First-principles data

formula, symmetry, measured, theory, remark, result
cubic ZrIr4In, No. 216, -, DFT-PBE, doubtful: it includes the strain energy of another functional's geometry, formation energy from the elements -0.3 eV atom⁻¹
Mn4Nb2O9, P-3c1, volume 11.77 Å³/atom (diffraction), PBE+U, -, cell volume per atom 12 Å3/atom
trigonal ordered MoS0.5SeTe0.5, No. 156, -, DFT (LDA), doubtful: it includes the strain energy of another functional's geometry, formation energy from the elements -0.7 eV atom⁻¹
orthorhombic BaPbTi2O6, No. 38, -, DFT-r2SCAN, -, cell volume per atom 13 Å3/atom